Computed values

Crystal; Symmetry; System; experimental value; Theory; Remark; Result
Sc2HfN; Immm; -; -; DFT (r2SCAN); -; net magnetic moment 0.00 μB/atom
Ba3Fe3Ge2TaO14; P321, no. 150; -; -; hybrid DFT (HSE06); the magnetic order is undecided; net magnetic moment 0.22 μB/atom
stannite Cu2ZnSnSe4; -; (112)-oriented surface; -; r2SCAN+rVV10; -; surface energy 0.57 J/m2
Mg2CoTa2O8; C2/c, no. 15; -; -; r2SCAN+U; the magnetic order is undecided; net magnetic moment 0.23 μB/atom
BaCr2O4; P21/m, no. 11; -; BaCr2O4 (Pmmn): volume = 13.37 Å³/atom (diffraction); r2SCAN+rVV10; -; volume 12.8 Å³/atom
C54 TiSi2; Fddd; (001) surface; -; DFT (r2SCAN); -; adsorption energy of whole CH4 in r2SCAN -0.21 eV
SrGaP; Cmcm, no. 63; -; -; hybrid DFT (HSE06); -; formation energy -0.84 eV/atom
HoTaO4; C2/c; -; -; DFT (r2SCAN); -; "shear modulus 80 GPa; Young's modulus 207 GPa"
Sr6Rh5O15; R32, no. 155; -; -; DFT (r2SCAN); -; "density 6.03 g/cm³; energy above competing phases -12 meV/atom; cohesive energy 5.09 eV/atom"
BaGa4O7; C2/c, no. 15; -; -; hybrid DFT (HSE06); -; "calculated least direct gap 4.25 eV; calculated band gap with spin-orbit coupling 4.25 eV"
wurtz-stannite Cu2HgSiS4; -; -; density = 5.2271 g/cm³ (orthorhombic, X-ray density); r2SCANh; -; "calculated least direct gap 1.45 eV; calculated band gap with spin-orbit coupling 1.45 eV; density 5.23 g/cm³; energy above competing phases -23 meV/atom"
C15 LaAl2; -; -; bulk modulus = 69 GPa; r2SCAN+rVV10; -; bulk modulus 71 GPa
Lu24Cu23AlO72; P-1, no. 2; -; -; r2SCAN+U; -; net magnetic moment 0.00 μB/atom
SmVO4; I41/a; -; -; DFT (r2SCAN); -; formation energy -3.27 eV/atom
Ge-I; -; substitutional Co impurity (Co_Ge); -; r2SCAN, against HSE06's band edges; -; "defect's acceptor level, above the valence-band top 0.16 eV; defect's deepest level, from the nearer band edge 0.16 eV"
Zr5CuSn3; P63/mcm, no. 193; -; -; DFT (r2SCAN); -; "shear modulus 70 GPa; Young's modulus 176 GPa"